Computed values

At the r²SCAN+rVV10 level, AgCl4Pr in P3, No. 143 shows a heat of formation of -2.05 eV/atom.
At the optB86b-vdW level, Br5HIZr2 in Pm, No. 6 shows a heat of formation of -1.15 eV/atom.
According to r²SCAN, KPdSn in P21/m, No. 11 has a heat of formation of -0.44 eV/atom.
At the r²SCAN+D4 level, GaMoO4 in C2/m, No. 12 shows a heat of formation of -2.14 eV/atom.
At the r²SCAN level, Mg2PdRhSb2 in P-4m2, No. 115 shows a heat of formation of -0.62 eV/atom.
According to r²SCAN+rVV10, SnI2 in P-3m1 has a heat of formation of -0.52 eV/atom. Measurements on SnI2 (C2/m) find a formation enthalpy of -149 kJ/mol (298 K).
According to HSE06+D3, SbSI (antimony sulfoiodide) in Pnma, No. 62 has a heat of formation of -0.36 eV/atom. In the lab, SbSI (phase not stated) shows a formation enthalpy of -25.4 kcal/mol (vapour pressure measurement).
At the r²SCAN+rVV10 level, Li2Na2P2Sr in R-3m, No. 166 shows a heat of formation of -0.82 eV/atom.
At the r²SCAN level, Dion–Jacobson phase CsNb3O10Sr2 shows a heat of formation of -3.07 eV/atom.
At the r²SCAN level, Ba4Na2O3 in C222, No. 21 shows a heat of formation of -1.77 eV/atom.
At the r²SCAN+rVV10 level, As3Cs4Ni6Sb3 in P-6m2, No. 187 shows a heat of formation of -0.35 eV/atom.
According to r²SCAN, LuAuGe in P63mc has a heat of formation of -0.82 eV/atom.
At the r²SCAN+rVV10 level, AgBiPbSe3 in P3m1, No. 156 shows a heat of formation of -0.43 eV/atom.
According to r²SCAN+rVV10, palmierite-type strontium phosphate has a heat of formation of -3.23 eV/atom. Measurements on it find a formation enthalpy of -985.4 kcal/mol (298 K).
At the r²SCAN level, HScZn in P4/mmm, No. 123 shows a heat of formation of -0.32 eV/atom.
According to r²SCAN+rVV10, Sn2SiS4 in P2/c has a heat of formation of -0.56 eV/atom.
According to r²SCAN, GaSeTl in P-3m1, No. 164 has a heat of formation of -0.42 eV/atom.
At the r²SCAN level, ReTc2Ti in I4/mmm, No. 139 shows a heat of formation of -0.32 eV/atom.
According to r²SCAN+rVV10, orthorhombic Sr2Si in Pnma has a heat of formation of -0.48 eV/atom. When it is measured, the formation enthalpy is -119.1 kJ/mol (powder, 298 K, Knudsen effusion mass spectrometry and weight loss).
According to r²SCAN, Tl4Sn3O8 in P-3m1 has a heat of formation of -1.39 eV/atom.
At the HSE06+D3 level, In4Se5 in P3m1 shows a heat of formation of -0.55 eV/atom.
At the r²SCAN level, tetragonal pentatungsten trisilicide shows a heat of formation of -0.16 eV/atom. Experimentally, it has a formation enthalpy of -195 kJ/mol (tetragonal, 298 K).
At the r²SCAN level, In2LiMg in I-4m2, No. 119 shows a heat of formation of -0.21 eV/atom.
According to r²SCAN, Ag2Br4Pb in Cccm, No. 66 (spin-restricted) has a heat of formation of -0.68 eV/atom.
At the r²SCAN level, Ir2ScY in P4/mmm, No. 123 shows a heat of formation of -0.96 eV/atom.
At the r²SCAN level, As12P7Sn2 in P-3, No. 147 shows a heat of formation of 0.05 eV/atom.
According to r²SCAN, AuBaLiSb2 in P4/nmm, No. 129 has a heat of formation of -0.82 eV/atom.
At the r²SCAN level, ordered Hf0.5Ti0.5O2 in Cmm2, No. 35 shows a heat of formation of -3.51 eV/atom. As measured, HfTiO4 (orthorhombic alpha-PbO2 type, disordered, Pbcn) has a formation enthalpy of -2034 kJ/mol (powder, 298 K, oxide-melt solution calorimetry with tabulated oxide enthalpies).
At the r²SCAN+rVV10 level, CLuTa in R3m, No. 160 shows a heat of formation of -0.46 eV/atom.
According to r²SCAN+D4, BrScTe in P21/m, No. 11 has a heat of formation of -1.64 eV/atom.
According to r²SCAN+rVV10, monoclinic InGaO3 in C2/m has a heat of formation of -2.02 eV/atom.
According to LDA, Bi2Po2S3Ti2 in P-6m2, No. 187 has a heat of formation of -0.79 eV/atom.